How well do first-principles methods describe BaRhGe3 (I4mm)?

Lattice constant a
- lab: 4.524 Å
- calculated, DFT (r2SCAN): 4.54 Å

Lattice constant c
- lab: 10.274 Å
- calculated, DFT (r2SCAN): 10.3 Å